Calculated properties

ordered Rb0.5Na0.25K0.25H in Cmmm, orthorhombic | r2SCAN (remark: without LO-TO splitting) | top optical phonon: 855 cm-1
CrB-type niobium monoboride, biaxially strained by +1.6% in the (001) plane | SevenNet-0 (machine-learned potential) (remark: without LO-TO splitting) | top optical phonon: 573 cm-1
alpha-tin monosulfide in Pnma, orthorhombic, biaxially strained by -1.2% in the (010) plane | PBEsol (remark: doubtful: it relaxed to a cell whose proportions differ from the given one's by over 8%; without LO-TO splitting) | top optical phonon: 279 cm-1
lead metaniobate in C2/m, monoclinic, biaxially strained by +1.5% in the (001) plane | PBEsol (remark: without LO-TO splitting) | top optical phonon: 816 cm-1
lanthanum(III) telluride in R-3c, rhombohedral | PET-MAD-S 1.6 (machine-learned potential) (remark: without LO-TO splitting) | top optical phonon: 143 cm-1
ordered PbSe0.6Te0.4 in Immm, orthorhombic, external pressure of 1 GPa | MACE-MPA-0 (machine-learned potential) (remark: without LO-TO splitting) | top optical phonon: 164 cm-1
Ga5N3As2 in R3m, rhombohedral, at the lattice parameters of Ga5N3P2 | r2SCAN (remark: without LO-TO splitting) | top optical phonon: 679 cm-1
Nb3AsP2 in P-6m2, hexagonal | HSE06 (remark: without LO-TO splitting) | top optical phonon: 396 cm-1
strontium indate in P21, monoclinic | r2SCAN (remark: without LO-TO splitting) | top optical phonon: 649 cm-1
CdCu2SiSe4 in I-42m, tetragonal | PET-OMat-S+D3(BJ) (machine-learned potential) (remark: without LO-TO splitting) | top optical phonon: 411 cm-1
GaYSe2 in Pm, monoclinic | MACE-MPA-0 (machine-learned potential) (remark: without LO-TO splitting) | top optical phonon: 207 cm-1
ordered In0.5Al0.5S in I4/mcm, tetragonal | PET-OMAD-S (machine-learned potential) (remark: without LO-TO splitting) | top optical phonon: 501 cm-1
strontium aluminum niobate in I4/m, tetragonal, +2.4% uniaxial deformation along [110], cell otherwise fixed | r2SCAN (remark: doubtful; without LO-TO splitting) | top optical phonon: 825 cm-1
Al2Ru3Ta in P4/mmm, tetragonal | PET-MAD-S 1.6 (machine-learned potential) (remark: without LO-TO splitting) | top optical phonon: 402 cm-1
W3Ta2CN4 in P-6m2, hexagonal | PET-OMat-S (machine-learned potential) (remark: without LO-TO splitting) | top optical phonon: 704 cm-1
Mg2TiO4 in C2/m | PBEsol (remark: without LO-TO splitting) | top optical phonon: 728 cm-1; vs measured: Mg2TiO4 (alloy, Fd-3m): highest zone-centre phonon 728 cm⁻¹ (Raman spectroscopy)
CuRu2Sc3 in P4/mmm, tetragonal | PBEsol (remark: without LO-TO splitting) | top optical phonon: 313 cm-1
Tl4GeSb2Te in I-42m, tetragonal | PBEsol (remark: without LO-TO splitting) | top optical phonon: 194 cm-1
InCuHf in P63mc, hexagonal | r2SCAN (remark: without LO-TO splitting) | top optical phonon: 213 cm-1
Ga2Se2Te in I41md, tetragonal, -3% axial strain in the [001] direction | PBEsol (remark: without LO-TO splitting) | top optical phonon: 284 cm-1
Al5Ga2As2Sb5 in R3m, rhombohedral, +1.2% axial strain in the [0001] direction | PBEsol (remark: without LO-TO splitting) | top optical phonon: 350 cm-1
ThCdNAs in R-3m, +1.5% uniaxial strain along [11-20] | r2SCAN (remark: without LO-TO splitting) | top optical phonon: 542 cm-1
ordered YP0.75Sb0.25 in Cmmm, orthorhombic | PET-OMat-S (machine-learned potential) (remark: without LO-TO splitting) | top optical phonon: 287 cm-1
Al3In4As2Sb5 in R3m, rhombohedral, +3% axial strain in the [0001] direction | MACE-MPA-0 (machine-learned potential) (remark: without LO-TO splitting) | top optical phonon: 298 cm-1
plattnerite (lead dioxide), +2.4% biaxial strain parallel to (100), zero out-of-plane strain | PBEsol (remark: without LO-TO splitting) | top optical phonon: 562 cm-1; vs measured: unstrained PbO2 (P42/mnm): highest zone-centre phonon 653 cm⁻¹ (Raman)
C5P4 in R3c, rhombohedral, external pressure of 1.5 GPa | rVV10 (remark: without LO-TO splitting) | top optical phonon: 1495 cm-1
TiSc2CaO6 in R3, rhombohedral | MACE-MPA-0 (machine-learned potential) (remark: without LO-TO splitting) | top optical phonon: 635 cm-1
Zn4CaSeTe4 in Imm2, orthorhombic | PET-MAD-S 1.6+D3(BJ) (machine-learned potential) (remark: without LO-TO splitting) | top optical phonon: 267 cm-1
Mn2La2O3S2 in I4/mmm, tetragonal, at the lattice parameters of La2Fe2O3S2 | r2SCAN (remark: without LO-TO splitting) | top optical phonon: 562 cm-1
ordered TiNbSe0.5S0.5 in Imma, orthorhombic, sheared by +1.12% between the [010] and [001] axes | r²SCAN+D3(BJ) (remark: without LO-TO splitting) | top optical phonon: 335 cm-1
VTaN2 in P31m, trigonal | SevenNet-0 (machine-learned potential) (remark: without LO-TO splitting) | top optical phonon: 594 cm-1
AlTeSe in P1, triclinic, at the lattice parameters of ScTeSe | PET-MAD-S 1.6 (machine-learned potential) (remark: without LO-TO splitting) | top optical phonon: 364 cm-1